PBEsol ΔSCF, scaled to measurement predicts that the cesium calcium iodide Cs2CaI4 (space group I4/mmm) has an est. first 4f-to-5d transition energy of Ce(III) in absorption of 3.21 eV.
r²SCAN gives Si9O4N6 (space group Cm) a magnetic moment per atom of 0.00 Bohr magnetons per atom.
r²SCAN gives Mg4CdO5 (space group C2/m) a D_calc of 4.75 g cm⁻³, a signed distance to the hull of all other phases (positive above) of 58 meV atom⁻¹ and a cohesion energy of 4.78 eV/atom.
r²SCAN predicts that the (201) face of lanthanum rhodium phosphide LaRh2P2 (space group P4/nmm) has a surface energy per unit area of 1.03 J m⁻².
r²SCAN gives the nickel ruthenium antimonide NiRuSb6 (space group Pn-3) an enthalpy of formation of -0.22 eV/atom.
r²SCAN gives the tantalum iridium germanide Ta3Ir12Ge2 (space group Cm) a magnetic moment per atom of 0.00 Bohr magnetons per atom.
HSE06 predicts that vanadium dioxide (space group P2_1/c) has a calculated bandgap energy of 2.17 eV. Experiment gives VO2 (P21/c) an optical gap of 0.6 eV (monoclinic M1, insulating phase).
PBEsol, with faces that a learned potential relaxed and DFT didn't gives Li2MgTi3O8 (space group P4332) an E_form of a 5 nm particle from MLFF-relaxed slabs not re-relaxed in DFT of -2.803 eV/atom.
r²SCAN+rVV10 predicts that Na3LiBa4Te4F4 (102) (space group P-42m) has a surface energy per unit area of 0.57 J m⁻².
GGA-PBEsol predicts that the (10-12) face of hafnium iridium boride Hf5Ir3B (space group P6_3/mcm) has a surface energy per unit area of 2.03 J m⁻².
r²SCAN gives Ti2Ir2Au2Al (space group I4/mmm) a bulk modulus K of 190 GPa.
r²SCAN+rVV10 gives CaLaTe2 (space group P4/mmm) a D_calc of 5.47 g cm⁻³, a signed distance to the hull of all other phases (positive above) of 36 meV atom⁻¹, a cohesion energy of 4.71 eV/atom and a N(E_F) of 0.37 per eV per atom.
r²SCAN predicts that BiZn23GaCr7N32 (space group Cm) has an enthalpy of formation of -0.21 eV/atom.
r²SCAN+rVV10 gives gallium antimonate (space group P2_1/c) a rigidity modulus of 109 GPa and an elastic modulus of 279 GPa.
r²SCAN predicts that MgAl6SiAs8 (space group P-42_1m) has an atomic volume of 22.9 Å3/atom.
r²SCAN+rVV10 gives GdCuMg7Hg23Te32 (space group Cm) a rigidity modulus of 12 GPa and an elastic modulus of 34 GPa.
r²SCAN predicts that the (001) face of thorium titanium nitride Th4TiN5 (space group Immm) has a surface energy per unit area of 1.22 J m⁻².
r²SCAN predicts that the potassium yttrium zirconium oxide KYZrO4 (space group Pbcm) has an atomic volume of 15.2 Å3/atom.
RPA on RPBE's orbitals, for r²SCAN's lowest face predicts that the Pa-Al compound PaAl3 (space group Pm-3m) has a γ_RPA of 1.53 J m⁻².
HSE06 predicts that the dysprosium indium oxide DyIn3O6 (space group Ia-3) (remark: 4f levels left out) has a calculated smallest valence-to-conduction band separation at the same k-point of 3.22 eV and a bandgap calculated with spin–orbit coupling (SOC) of 3.16 eV.
r²SCAN gives the Ca-Rh-Zn compound Ca2Rh2Zn (space group Immm) a D_calc of 5.83 g cm⁻³, a signed distance to the hull of all other phases (positive above) of -13 meV atom⁻¹, a cohesion energy of 3.79 eV/atom and a N(E_F) of 0.45 per eV per atom.
LDA predicts that the Li-Rh-Al compound LiRhAl2 (space group Fm-3m) has a bulk modulus K of 137 GPa.
r²SCAN+rVV10 predicts that the sodium barium indium sulfide NaBaInS3 (space group Cmcm) has a magnetic moment per atom of 0.00 Bohr magnetons per atom.
r²SCAN gives the (0001) surface of Li2MgO2 (space group P-3m1) a surface energy per unit area of 0.55 J m⁻².
r²SCAN predicts that the (2-1-12) face of palladium hafnium titanium sulfide PdHfTi2S6 (space group P312) has a work function Φ of 5.20 eV.
r²SCAN+rVV10 gives Zn2Al3Sb3Te2 (space group C2) a static dielectric constant for point-charge screening of 11.4.
r²SCAN+rVV10, against HSE06's band edges gives a B_C center in Co4GeC13O13 (space group P-1) an energy separation between the deepest defect level and the nearest band edge of 1.25 eV, a donor level below the CBM of 2.87 eV, an acceptor ionization energy ΔE_A from the valence band edge of 1.25 eV, a defect capture barrier E_b (classical) of 1.58 eV and an acceptor-related emission peak energy of 1.55 eV.
r²SCAN predicts that Ba3SiTe5 (space group Pna2_1) has a magnetic moment per atom of 0.00 Bohr magnetons per atom.
r²SCAN+rVV10 predicts that the cesium thallium aluminum fluoride Cs2TlAlF6 (space group Fm-3m) has an atomic volume of 18.0 Å3/atom.
r²SCAN gives spinel cadmium chromium selenide (100) (space group Fd-3m) (remark: may be polar) a surface energy per unit area of 0.74 J m⁻².
r²SCAN+rVV10 predicts that aluminum antimonide (space group F-43m) has a D_calc of 4.23 g cm⁻³, a signed distance to the hull of all other phases (positive above) of -238 meV atom⁻¹ and a cohesion energy of 3.51 eV/atom. In the lab, it shows a density of 4.26 g/cm³ (300 K) and a cohesive energy of 3.6 eV per atom (enthalpy of atomisation).
r²SCAN gives the (001) surface of SrSi7P10 (space group P1) a surface energy per unit area of 0.73 J m⁻².